Simulation summary

With r2SCAN+rVV10, we obtain for Nb4PS9 (P3m1) a density of 3.12 g/cc, an energy above the lowest-energy combination of other phases of 140 meV per atom, a cohesive energy of 5.10 eV/atom and a total DOS at the Fermi energy of 0.33 per eV per atom. With DFT-r2SCAN, we obtain for gamma-NaAlO2 a density of 2.74 g/cc and a cohesive energy of 5.40 eV/atom. In the lab, NaAlO2 (Pna21) shows a density of 2.69 g/cm³. Calculations on chalcopyrite CuGaSe2 with DFT-r2SCAN yield an atomic volume of 21.8 Å³ per atom. Measurements on CuGaSe2 (I-42d) find a volume of 21.76 Å³/atom (293 K, diffraction). Calculations on the (112) surface of Sc2SiAs (I41/amd) with DFT-r2SCAN yield an E_surf of 0.91 J/m2. With DFT-r2SCAN, we obtain for Ag2Si2O5 (Pbcm) a density of 4.31 g/cc, an energy above the lowest-energy combination of other phases of 69 meV per atom and a cohesive energy of 5.25 eV/atom. With r2SCAN+rVV10, we obtain for InAlGe2Se2 (R3m) a bulk modulus of 37 GPa. With r2SCAN+rVV10, we obtain for TlSc3S5 (C2/m) a bulk modulus of 49 GPa. Calculations on a neutral Ag vacancy in AgIn3Se5 (Cm) (Ag-rich) with r2SCAN+rVV10 yield a defect formation enthalpy ΔHf of 0.00 eV. With DFT-r2SCAN, we obtain for Nb3CuC2S2 (P3m1) a magnetic moment per atom of 0.00 μ_B/atom. Calculations on Ga2(SeO4)3 (R-3) with r2SCAN+rVV10 yield an electron effective mass of 0.52 m₀. With r2SCAN+rVV10, we obtain for the (010) surface of Sn2TeSe (Pmc21) an E_surf of 0.33 J/m2. With r2SCAN+rVV10, we obtain for Cs3CuWSeS4 (P21/m) a density of 4.09 g/cc, an energy above the lowest-energy combination of other phases of 41 meV per atom and a cohesive energy of 4.05 eV/atom. Calculations on the (11-20) surface of NiIn3 (P-3m1) (spin polarization neglected) with RPBE yield an E_surf of 0.50 J/m2. With DFT-r2SCAN, we obtain for Zr5AgIn2 (I4/mcm) a density of 7.42 g/cc, an energy above the lowest-energy combination of other phases of 52 meV per atom, a cohesive energy of 4.76 eV/atom and a total DOS at the Fermi energy of 0.64 per eV per atom. With DFT-r2SCAN, we obtain for Zr3Tl2B4 (P-6m2) a magnetic moment per atom of 0.00 μ_B/atom. With r2SCAN+rVV10, we obtain for EuSc22HfTe12S24 (Pmm2) a modulus of rigidity (G) of 32 GPa and a Young's modulus E of 81 GPa. Calculations on SrLu2Hf4S12 (P-31m) (element: S) with r2SCAN+rVV10 yield a surface sulfur vacancy formation energy of 4.51 eV. Calculations on Zn12PbSn5Si6P24 (C2) with r2SCANh yield an atomic volume of 20.7 Å³ per atom. With r2SCANh, we obtain for Ba3GeO (Pnma) a magnetic moment per atom of 0.00 μ_B/atom. With r2SCAN+U+rVV10, we obtain for the (10-10) surface of Mn13Ge2I24 (P-3) an E_surf of 0.26 J/m2. With DFT-r2SCAN, we obtain for Y7HfB16 (P6/mmm) a magnetic moment per atom of 0.00 μ_B/atom. Calculations on the (001) surface of Nb3WIr2Pt6 (Pmm2) with DFT-r2SCAN yield an E_surf of 2.22 J/m2. Calculations on CdCoS2 (R-3m) with r2SCAN+rVV10 yield a modulus of rigidity (G) of 44 GPa and a Young's modulus E of 115 GPa. Calculations on K15Ga7Al8O27(NH)(OH)F3 (P1) with derived from HSE06, and from the study of self-trapping (r2SCAN, with the carrier's self-interaction removed), with any spin-orbit correction yield a calculated band gap (including any spin-orbit correction) minus the self-trapped hole level depth of 2.12 eV.